Calculated properties

vdW-DF2 run on cesium potassium iodide (CsK2I3) (P-3m1) finished: elastic Debye temperature = 119.9 K
WC run on lanthanum indium sulfide (LaInS2) (R-3m) finished: elastic Debye temperature = 241.2 K
GGA-PBEsol run on potassium rhodium oxide (KRhO2) (P-3m1) finished: elastic Debye temperature = 451.3 K
HSE06 run on Sc2Nb2O7 (C2/m) finished: elastic Debye temperature = 507.5 K
GGA-PBEsol run on AcK2SbTe4 (P2/m) finished: elastic Debye temperature = 165.4 K
GGA-PBEsol run on Mg2BaP2O8 (R-3) finished: elastic Debye temperature = 518.2 K
GGA-PBEsol run on MgYPd2 (P4/mmm) finished: elastic Debye temperature = 273.0 K
GGA-PBEsol run on bismuth gallium fluoride (BiGaF6) (R-3) finished: elastic Debye temperature = 246.7 K
GGA-PBEsol run on Y3SbSe2 (Immm) finished: elastic Debye temperature = 295.1 K
GGA-PBEsol run on AgZnAsO4 (Cmcm) finished: elastic Debye temperature = 297.4 K
HSE06 run on barium rhodium antimonide (BaRh2Sb) (R-3m) finished: elastic Debye temperature = 219.9 K
GGA-PBEsol run on Si5Se7 (C2/m) finished: elastic Debye temperature = 271.2 K
GGA-PBEsol run on AlGa2NAs2 (Cm) finished: elastic Debye temperature = 398.7 K
GGA-PBEsol run on Si5Sn (I-4m2) finished: elastic Debye temperature = 465.2 K
GGA-PBEsol run on TiZn5 (Cmmm) finished: elastic Debye temperature = 379.7 K
PET-OMat-S (machine-learned potential) run on Al4N3P (Cm) finished: elastic Debye temperature = 751.1 K
GGA-PBEsol run on CaAuAg (Imm2) finished: elastic Debye temperature = 173.8 K
GGA-PBEsol run on Ga2InPSb2 (Cm) finished: elastic Debye temperature = 262.7 K
GGA-PBEsol run on ZrGa2Ge (I4/mmm) finished: elastic Debye temperature = 337.5 K
GGA-PBEsol run on Cd5MgS4Te2 (P1) finished: elastic Debye temperature = 200.9 K
HSE12s run on cadmium manganese selenide (Cd3MnSe4) (R3m) (remark: not the ground state) finished: elastic Debye temperature = 197.1 K
GGA-PBEsol run on SnGeSe4 (P-42c) finished: elastic Debye temperature = 146.4 K
PET-OMAD-S (machine-learned potential) run on magnesium oxide (MgO) (Cmc2_1) finished: elastic Debye temperature = 562.5 K [experiment: MgO (Fm-3m): Debye temperature 942 K (from elastic constants, from Voigt-Reuss-Hill speeds of measured elastic constants)]
N12 run on potassium gallium hydride (K2GaH5) (P4/mmm) finished: elastic Debye temperature = 368.8 K
GGA-PBEsol run on Ca-Au-Ag compound Ca2AuAg (P4/mmm) finished: elastic Debye temperature = 205.9 K
HSE06 run on In4SiO8 (C2/m) finished: elastic Debye temperature = 359.4 K
HSE06 run on ordered Ba0.8Ca0.2O (I4/m) finished: elastic Debye temperature = 327.0 K
GGA-PBEsol run on La-Pt-Zn compound LaPtZn2 (R3m) finished: elastic Debye temperature = 205.3 K
PBEsol+D3(BJ) run on Na2CdBr4 (Cmmm) finished: elastic Debye temperature = 179.1 K
GGA-PBEsol run on cesium copper arsenide (Cs5CuAs2) (R-3m) finished: elastic Debye temperature = 114.1 K
rigid-ion Morse (force field) run on Ba3MgO4 (Pm-3m) finished: elastic Debye temperature = 303.8 K
GGA-PBEsol run on ordered Sc0.625Al0.375N (R-3m) finished: elastic Debye temperature = 923.5 K